First-principles data

PbSc₂O₄ [Cmcm] by PBEsol -> total magnetic moment per atom 0.00 μ_B/atom
α-lithium iodate by r2SCAN -> ε∞ (r2SCAN) 3.43; vs measured: electronic permittivity 3.06 (along c, measured optical dielectric tensor)
BaNiS₂ [Cmcm] by r2SCAN+rVV10 -> ΔEf -1.44 eV/atom
RbVS₂ [C2/c] by r2SCAN+rVV10 -> shear elastic modulus 10 GPa, modulus of elasticity in tension 26 GPa
LaTaO₃(TeO₃) [P2₁/m] by PBE -> total magnetic moment per atom 0.00 μ_B/atom
MgTiNbSn [Pmmm] by r2SCAN -> V/N 19.0 Å^3/atom
KAg2F7 [C2/c] by r2SCAN -> V/N 14.9 Å^3/atom
Fe₃MoO₆ [R3̄] by r2SCAN+U -> crystallographic density Dx 5.63 g/cm³
C₃N [R3̄m] by r2SCAN+rVV10 -> crystallographic density Dx 2.52 g/cm³, cohesive energy Ec 6.77 eV/atom, density of states at the Fermi energy 0.054 per eV per atom
CsCu₂I₂Br [Cmcm] by r2SCAN+rVV10 -> crystallographic density Dx 4.92 g/cm³, formation energy with respect to competing phases 38 meV per atom, cohesive energy Ec 3.02 eV/atom
Hg₂Ni₃PdS₆ [P3̄m1] by r2SCAN+rVV10 -> V/N 17.3 Å^3/atom
Sb₂SeS₂ [P2₁] by r2SCAN+rVV10 -> ΔEf -0.26 eV/atom